Calculations on Mo6SnS8 (space group #148) ((10-10) biaxial strain, ε = -0.8%) with GGA-PBEsol (remark: doubtful) yield a density of states within about 0.4 eV of the Fermi level of 0.471 states/eV per atom. Calculations on In2O3 (space group #60) (sheared by +6.75% between the [010] and [100] axes) with GGA-PBE yield an energy relative to the unstrained cell of 13.18 meV/atom and a shear stress of 4.853 GPa. With r²SCAN, we obtain for an atomically thin sheet of GeBiSbSe4 an electron affinity of 4.73 eV. When NbN (P63/mmc) is measured, the volume is 10.55 Å³/atom (diffraction). With PET-MAD-S 1.6 (machine-learned potential), we obtain for delta′-NbN (space group #194) (starting from the NiAs-type structure) a volume of 10.9 Å³/atom. With GGA-PBE, we obtain for GePbCSn (space group #156) an energy of formation of 0.70 eV/atom. Calculations on TiNiP2S6 (space group #5) with rev-vdW-DF2 yield a mean distance from the Ti site to its 6 nearest neighbours of 2.477 Å. With GGA-PBEsol, we obtain for Ti2NbCo4Al5 (space group #6) ((100) biaxial strain, ε = -2.25%) a density of states within about 0.4 eV of the Fermi level of 0.765 states/eV per atom, an energy relative to the unstrained cell of 11.80 meV/atom and a mean in-plane stress, positive in tension of -6.510 GPa. Calculations on Mg6ZnO7 (space group #12) with SevenNet-l3i5 (machine-learned potential) (remark: without LO-TO splitting) yield a top optical phonon of 591 cm-1.